{"formula": "hexagonal titanium telluride TiTe", "sg": "P-6m2", "xc": "RPA@r²SCAN", "ΔE_f [eV atom⁻¹]": -0.7}
{"formula": "orthorhombic CuSnPAs", "sg": "I2_12_12_1", "xc": "PET-OMat-S (machine-learned potential)", "B_0 [GPa]": 66}
{"formula": "trigonal strontium iridium gallium oxide SrIrGaO6", "sg": "P312", "xc": "r2SCAN", "ΔE_f [eV atom⁻¹]": -1.6}
{"formula": "tetragonal zinc tin selenide Zn3Sn2Se5", "sg": "I4/mmm", "xc": "PET-OMat-S (machine-learned potential)", "volume [Å³ per atom]": 23}
{"formula": "CrV2CN2", "sg": "Fmmm", "case": "-0.5% biaxial strain in the (001) plane", "xc": "PBEsol", "N(E) within ~0.4 eV of E_F [states/eV per atom]": 0.746, "maximum local spin moment [μ_B]": 1.141, "strain energy [meV atom⁻¹]": 1.081, "mean biaxial stress (tension positive) [GPa]": -3.756}
{"formula": "orthorhombic Li2InBS4", "sg": "Aem2", "xc": "PBEsol", "m_e* [m_e]": 0.40}
{"formula": "D019 WCo3", "case": "biaxial ε_∥ = +1.6%, (10-10) plane", "xc": "PET-OMat-S (machine-learned potential)", "volume [Å³ per atom]": 12, "experimental value": "unstrained WCo3 (P63/mmc): volume = 11.69 Å³/atom (diffraction)"}
{"formula": "Ti6ZnGa", "sg": "Pm-3", "xc": "PBEsol", "ΔE_f [eV atom⁻¹]": -0.2}
{"formula": "monoclinic intermetallic W5Mo", "sg": "C2/m", "case": "biaxial ε_∥ = +1.2%, (100) plane", "xc": "PET-OMat-S (machine-learned potential)", "strain energy [meV atom⁻¹]": 7.395, "mean biaxial stress (tension positive) [GPa]": 6.063}
{"formula": "monoclinic tantalum tungsten chromium carbide TaWCr2C4", "sg": "C2/m", "case": "in the unit cell of TaWV2C4", "xc": "PBEsol+DMFT", "largest long-lived d-shell local moment in the paramagnetic state [μ_B]": 0.970, "largest instantaneous d-shell magnetic moment [μ_B]": 2.096, "m*/m_band": 1.944}
{"formula": "monoclinic Ag2CdGeS3Te", "sg": "Pc", "xc": "r2SCAN", "m_e* [m_e]": 0.15}
{"formula": "cubic intermetallic CoCu", "sg": "Pm-3m", "xc": "SCAN", "total magnetic moment per atom [μB/atom]": 0.9}
{"formula": "Zr2Si", "sg": "P63/mmc", "xc": "HSE06", "remark": "doubtful: it includes the strain energy of another functional's geometry", "ΔE_f [eV atom⁻¹]": -0.7, "experimental value": "Zr2Si (CuAl2 type, I4/mcm): formation enthalpy = -50 kcal/mol (298 K)"}
{"formula": "15R-ZnS", "xc": "PBEsol", "ΔE relative to P3m1 [meV atom⁻¹]": 0.08}
{"formula": "ScZr3Co8", "sg": "R3m", "xc": "LDA", "remark": "doubtful: it includes the strain energy of another functional's geometry", "ΔE_f [eV atom⁻¹]": -0.4}
{"formula": "trigonal Sn2As2Se5", "sg": "P-3m1", "xc": "rev-vdW-DF2", "volume [Å³ per atom]": 25}